Computed values

crystal & symmetry & system & experiment & theory & remark & result \\
\hline
Ba$_{2}$SnSe$_{2}$S$_{2}$ & P2$_{1}$/m, monoclinic & - & - & r2SCAN50 & - & calculated smallest direct gap 5.286 eV \\
AgInS2 & R-3m & - & AgInS2 (I-42d): band gap = 1.87 eV (300 K) & HISS+SOC & - & calculated smallest direct gap 1.307 eV \\
Fe2TeSeS2 & Pm & +2% biaxial strain in the (100) plane & - & MS2 & - & calculated smallest direct gap 0.359 eV \\
Zr4Fe2Pt2SbAs3 & C2 & -1.5% biaxial strain in the (100) plane & - & HSE06 & - & calculated smallest direct gap 1.846 eV \\
In$_{2}$Ti$_{2}$O$_{7}$ & C2/m, monoclinic & (001)-plane biaxial strain: -2% & - & B1WC & - & calculated smallest direct gap 4.751 eV \\
Na$_{2}$LiAu$_{3}$C$_{6}$ & R32, rhombohedral & - & - & PBEsol & - & calculated smallest direct gap 1.860 eV \\
SrGaAlS4 & P4/nbm & - & - & HSE06 & - & calculated smallest direct gap 4.082 eV; hole mass (harmonic mean over directions) 0.862 m_e \\
Ga$_{4}$Al$_{2}$PSb$_{5}$ & R3, rhombohedral & -4.5% (10$\bar{1}$0) biaxial strain, out-of-plane dimension fixed & - & r2SCAN & - & calculated smallest direct gap 0.319 eV \\
CdHg$_{3}$STe$_{3}$ & Pmm2, orthorhombic & - & - & HSE06 & - & calculated smallest direct gap 0.187 eV \\
Pb$_{5}$SnS$_{5}$Te & P3m1, trigonal & (0001)-plane biaxial strain: -1% & - & r2SCAN+rVV10 & doubtful: the gap is so narrow that the bands may be crossed or inverted & calculated smallest direct gap 0.758 eV \\
Ca$_{2}$HfS$_{4}$ & Pbam, orthorhombic & in the Sr$_{2}$HfS$_{4}$ lattice & - & HSE06 & - & calculated smallest direct gap 2.612 eV \\
MgPb3S4 & C2/m & +2% biaxial strain in the (001) plane & - & PBEsol & - & calculated smallest direct gap 1.003 eV \\
hexagonal zinc monosulfide & - & - & band gap = 3.91 eV (2H, 2 K, gap at Gamma) & GW (G₀W₀@PBE) & - & calculated smallest direct gap 3.376 eV \\
LaAlO3 & Pm-3m & on the lattice of LaFeO3 & unstrained LaAlO3 (R-3c): band gap = 5.6 eV (single crystal, optical measurement) & HSE06 & - & calculated smallest direct gap 4.941 eV \\
α-Zn3P2 & P42/nmc & -3% biaxial strain in the (001) plane & unstrained Zn3P2 (P42/nmc): band gap = 1.5 eV & HSE06 & - & calculated smallest direct gap 1.013 eV; energy relative to the unstrained cell 14.03 meV/atom; mean in-plane stress, positive in tension -3.790 GPa \\
Nb$_{2}$Rh$_{2}$AlSb & I$\bar{4}$2d, tetragonal & - & - & MS2 & - & calculated smallest direct gap 0.328 eV \\
Hg2Cd6S7Se & P3m1 & - & - & TASK & - & calculated smallest direct gap 1.502 eV \\
Cs2PdO2 & Immm & - & - & r2SCAN & - & calculated smallest direct gap 1.235 eV \\
C6H9InF3NO & P21/c & - & - & HSE06+D3(BJ) & - & calculated smallest direct gap 4.985 eV \\
HgZn$_{3}$STe$_{3}$ & R3m, rhombohedral & (0001)-plane biaxial strain: -0.75% & - & r2SCAN & doubtful: the gap is so narrow that the bands may be crossed or inverted & calculated smallest direct gap 0.065 eV \\
Mg$_{2}$Al$_{2}$Se$_{3}$Te$_{2}$ & P$\bar{3}$m1, trigonal & - & - & HSE06+D3 & - & calculated smallest direct gap 3.014 eV \\
TlSbF$_{6}$ (thallium(I) hexafluoroantimonate) & R$\bar{3}$m, rhombohedral & initially C2/m & - & HSE06 & - & calculated smallest direct gap 6.152 eV; shear modulus (Hill average) 5.41 GPa; Young's modulus (Hill average) 14.49 GPa; elastic constant C11 26.73 GPa; elastic constant C12 15.04 GPa; elastic constant C13 8.75 GPa \\
InGa$_{7}$Te$_{2}$Se$_{6}$ & P3m1, trigonal & under 6 GPa pressure & - & r2SCAN50 & - & calculated smallest direct gap 3.321 eV \\
PtC$_{2}$O$_{4}$ & P2$_{1}$/c, monoclinic & - & - & HSE06 & - & calculated smallest direct gap 2.915 eV; median energy of the optical transitions 8.595 eV \\